[DFT (PBEsol)] tetragonal Cd2AgBO4 (I-42m, #121) (remark: without LO-TO splitting): top zone-centre optical mode = 834 cm-1
[r2SCAN+D3(BJ)-ATM] In4NSb3 (Pmm2): density of states within about 0.4 eV of the Fermi energy = 0.136 states/eV per atom
[rVV10] Bi7SbSe12 (Pm) (remark: doubtful): directional harmonic mean hole mass ⟨1/mh*⟩⁻¹ = 1.183 m₀
[r2SCAN+D3(BJ)] orthorhombic OsOI2 (Immm, #71): mean atomic volume = 24.7 Å3/atom
[vdW-DF2] tetragonal BaLi4N2 (I41/amd, #141): ΔHf = -0.63 eV per atom
[r2SCAN+D3(BJ)] monoclinic AgBrCl (P21/m, #11), +1% uniaxial deformation along [010]: distance from Cl to its farthest first-shell neighbor = 2.485 angstrom, average transverse strain = -0.382 %
[PET-OMAD-S (machine-learned potential)] hexagonal AgCaP (P63/mmc, #194): mean atomic volume = 20.1 Å3/atom [observed: AgCaP (P-62m): volume 19.93 Å³/atom (diffraction)]
[r2SCAN+D3(BJ)] monoclinic Hg3CdO4 (Pm, #6), +2% equibiaxial strain in (010) (remark: doubtful): min. optical phonon freq. at Γ (imag. as negative) = 43.84 cm-1
[rVV10] monoclinic AlAsSe3 (C2/m, #12): bulk modulus B = 24 GPa
[hybrid DFT (HSE06)] tetragonal CdSc2Si2 (P4/mbm, #127): theoretical energy band gap = 0.00 eV
[DFT (r2SCAN)] rhombohedral LuFrSe2 (R-3m, #166) (remark: without LO-TO splitting): top zone-centre optical mode = 169 cm-1
[HISS] tetragonal GaCuSr (P4/nmm, #129): density of states within about 0.2 eV of the Fermi energy = 0.531 states/eV per atom